Computed values

Formula & Space group & System & experiment & Theory & Remark & Result \\
\hline
scandium niobate & F-43m & - & ScNbO4 (monoclinic wolframite-type, P2/c): band gap 4.8 eV (powder, UV-vis diffuse reflectance) & DD-r²SCANH & - & calculated energy gap 8.78 eV \\
GaAl2InAs2Sb2 & Pm & biaxial ε_∥ = -0.75%, (010) plane & - & PBEsol & - & lowest optical phonon frequency at Γ (imaginary shown as negative) 36.08 1/cm \\
SnTeS4 & P2/m & - & - & PET-MAD-S 1.6+D3(BJ) (machine-learned potential) & without LO-TO splitting & ω_max(Γ) 331 1/cm \\
In5P3AsSb & Cm & - & - & r2SCAN & - & distance from indium to the closest atom in its first coordination shell 2.561 angstrom; maximum distance from In to its first-shell neighbors 2.806 angstrom \\
LaScO3 & R-3 & - & - & PBEsol & - & heat of formation -3.48 eV per atom \\
SnCdAsSb & R3m & +3% [0001] uniaxial strain & - & r2SCAN & - & a 4.455 angstrom; lattice constant c 22.56 angstrom; density ρ 5.496 g/cm^3; mean NN distance 2.673 angstrom; distance from arsenic to the closest atom in its first coordination shell 2.592 angstrom; maximum distance from As to its first-shell neighbors 2.625 angstrom \\
KFrI2 & R-3m & - & - & PBEsol & - & Debye characteristic temperature from elastic data 97.31 K \\
Ga2Al4P3Sb3 & P3m1 & - & - & r2SCAN & doubtful & c-axis phonon thermal conductivity κ_ph at T = 300 K 11.09 W/mK \\
Ga3AlO4F4 & P-6m2 & - & - & r2SCAN & - & average high-frequency dielectric constant 2.775; direction-averaged n(0) 1.666; signed birefringence (n_ε − n_ω) -0.052 \\
MoVTi2Si4 & Pmm2 & - & - & PBEsol & - & heat of formation -0.47 eV per atom \\
L12 Fe3Ge & - & +1.6% (001) biaxial strain, out-of-plane dimension fixed & unstrained Fe3Ge (Pm-3m): ordered moment 2.2 μB (for Fe, magnetization and Mossbauer spectroscopy) & r2SCAN & - & density of states within about 0.2 eV of the Fermi energy 0.393 states/eV per atom; Fermi velocity averaged over the Fermi surface 5.415 10⁵ m/s; spin polarization near E_F 3.26 %; highest spin moment of any atom 2.787 μ_B; E_strain 6.671 meV per atom; mean in-plane stress (negative in compression) 5.422 GPa \\
ZnAl2Se2S2 & P2 & - & - & LDA+U & - & average volume per atom 20.9 Å³/atom \\
scandium disilicide & Cmcm & - & ScSi2 (P6/mmm): volume 15.02 Å³/atom (diffraction) & LDA & - & average volume per atom 15.8 Å³/atom \\
NaCl-type barium oxide & - & - & bulk modulus 72 GPa (powder) & PET-OMAD-S (machine-learned potential) & - & compression modulus 73 GPa \\
Ga3P2As & I-4m2 & - & - & optB88-vdW & - & calculated minimum vertical band gap 1.258 eV \\
Pt5S3Se5Te2 & P3m1 & -3% (0001) biaxial strain, out-of-plane dimension fixed & - & LDA & - & density of states within about 0.4 eV of the Fermi energy 0.315 states/eV per atom \\